Calculations on Li4TaNb3O12 (R3) with GW (G0W0 from r²SCAN) yield a calculated bandgap energy of 5.40 eV. In the lab, LiNb0.75Ta0.25O3 (alloy, R3c) shows a band gap of 4.1 eV (diffuse reflectance).

With HSE, we obtain for chromium tetraphosphide (Cc) a calculated bandgap energy of 0.00 eV.

Calculations on K2Lu(CO3)(PO4) (P21/m) with HSE yield a calculated bandgap energy of 6.23 eV.

With HSE, we obtain for CdSnSCl2 (Cmcm) a calculated bandgap energy of 3.31 eV. As measured, CdSnSCl2 (orthorhombic) has a band gap of 2.87 eV.

Calculations on NaNbOCl4 (C2) with HSE yield a calculated bandgap energy of 3.54 eV.

Calculations on CaPb4S5 (Immm) with HSE yield a calculated bandgap energy of 1.27 eV.

With HSE, we obtain for CoRhIr2 (I-4m2) a calculated bandgap energy of 0.00 eV.

Calculations on Ca2NiAs2 (Cmc21) with HSE yield a calculated bandgap energy of 0.00 eV.